Simulation summary

compound, symmetry, system, measured, method, remark, result
CaVO2, R-3m, -, -, hybrid DFT (HSE06), -, heat of formation -2.73 eV/atom
Hf2TiC3, P-3m1, -, -, DFT (r2SCAN), -, shear modulus μ 189 GPa; modulus of elasticity 453 GPa
Ir1 Mg1 O6 Sr3, R-3c, -, -, DFT (r2SCAN), the magnetic order is undecided, largest atomic magnetic moment 0.47 Bohr magnetons; volume magnetization μ_0M 0.08 T; energetic preference for ferromagnetism over the lowest-lying alternative ordering 2 meV per magnetic atom
thortveitite-type Sc2Ge2O7, C2/m, -, -, DFT (r2SCAN), -, hole effective mass in the lightest direction 4.14 m0; highest hole effective mass in any crystal direction 9.97 m0; hole density-of-states effective mass 11.85 m0; vertical energy spacing from the valence band edge to the next band below 0.28 eV; minimum VB1–VB2 splitting over states near the VBM 0.05 eV; splitting between the spin-up and spin-down valence band maxima 0.00 eV
F48 N7 O16 P1 Sb8, Immm, -, -, hybrid DFT (HSE06), -, calculated bandgap 5.52 eV
BaSb2P, C2/m, -, -, r2SCAN+rVV10, -, Wulff shape elongation 1.11; flatness of the equilibrium crystal shape 1.055; percentage of total facet area from the dominant form in the equilibrium morphology 38 %; weighted surface energy of the Wulff shape 0.50 J m⁻²; formation energy ΔE_f for a 5 nm crystallite -0.513 eV/atom; sphericity (Wulff construction) 0.92
B1 Ce1 Ir2, I41/amd, -, -, DFT (r2SCAN), -, mass per unit volume 13.88 g cm⁻³; atomisation energy per atom 6.90 eV/atom; density of states at the Fermi energy 0.62 per eV per atom
FeB-type TiSi, Pnma, (210) surface, -, DFT (r2SCAN), -, specific surface energy 1.59 J m⁻²
delafossite CuGaO2, -, -, -, "RPA on RPBE's orbitals, for r2SCAN+rVV10's lowest face", -, surface energy in the random phase approximation 0.91 J m⁻²
CuAu-ordered CuGaSe2, -, -, -, "the study of doping limits (r2SCAN, against HSE06's band edges)", -, n-type doping limit (E_CBM − E_F) 0.11 eV; p-type Fermi level limit above E_v -0.29 eV
Ca16 Cr1 O32 Si7, P1, (001) surface, -, DFT (r2SCAN), -, specific surface energy 1.02 J m⁻²
Zr5Ge4, P21/c, no spin, -, DFT (r2SCAN), -, heat of formation -0.92 eV/atom
rock-salt AgF, Fm-3m, no spin, AgF (Fm-3m): band gap 2.8 eV (4.8 K), DFT (r2SCAN), -, calculated bandgap 0.00 eV
Ag2 In2 S1 Se3, C2, -, -, a fit to the RPA's screening (on r2SCAN's bands), -, screening parameter μ 1.19 Å⁻¹
Os1 Pa1, Cmcm, -, -, DFT (r2SCAN), -, average volume per atom 21.1 Å3/atom
Ti8C3N2, C2/m, (221) surface, -, "the study of a molecule's splitting in DFT (r2SCAN, on a path from the gas that only a learned potential relaxed)", on (221), activation barrier E_a for dissociative adsorption of H2(g) calculated with the r2SCAN functional 0 eV
Bi1 Ga2 S4, P4/nnc, -, -, r2SCANh, -, calculated min. direct gap 3.53 eV; calculated E_g^SOC 2.51 eV; mass per unit volume 4.55 g cm⁻³; energy above the convex hull of competing phases -33 meV atom⁻¹
Ca18 Hg1 O27 Sr8, R-3m, -, -, DFT (r2SCAN), -, optical dielectric constant calculated with r2SCAN 3.70
F12 H12 Hf1 O4 Ru1, P-1, -, -, r2SCAN+rVV10, the magnetic order is undecided, largest atomic magnetic moment 1.16 Bohr magnetons; volume magnetization μ_0M 0.08 T
Ba2 Ca1 P2, P21/c, -, -, r2SCAN+rVV10, -, average volume per atom 33.1 Å3/atom
MgZn2S3, Fdd2, (100) surface, -, DFT (r2SCAN), -, specific surface energy 0.58 J m⁻²
S4 Sn2 Zr1, Pbam, -, -, hybrid DFT (HSE06), -, calculated min. direct gap 1.09 eV; calculated E_g^SOC 0.93 eV
S1 Y2, P4/nmm, -, -, DFT (r2SCAN), -, heat of formation -1.51 eV/atom
BaNiTeO6, P312, -, -, r2SCANh, -, heat of formation -1.63 eV/atom
Fe1 Se5 V2, Cmcm, -, -, rev-vdW-DF2, -, mass per unit volume 5.82 g cm⁻³; energy above the convex hull of competing phases 20 meV atom⁻¹; density of states at the Fermi energy 0.34 per eV per atom
Ga2 O8 V3, P63mc, (11-20) surface, -, DFT (r2SCAN), -, valence band maximum below the vacuum level 4.76 eV
CsCl-type TiTc, -, (221) surface, -, DFT (r2SCAN), -, work function 4.04 eV
B1 Cu1 Pt2, Cmcm, -, -, DFT (r2SCAN), -, heat of formation -0.26 eV/atom
Ba1 Cd1 S2, Pnma, -, volume 26.38 Å³/atom (diffraction), HSEsol, -, average volume per atom 26.3 Å3/atom
YZrSn, I4/mmm, -, -, DFT-PBEsol, -, net magnetization 0.00 μ_B/atom
Hg2 Mg1 Te3, Cc, -, -, hybrid DFT (HSE06), -, calculated bandgap 1.00 eV
Co2 O4 Sr1, P21/m, -, -, DFT (r2SCAN), -, net magnetization 0.00 μ_B/atom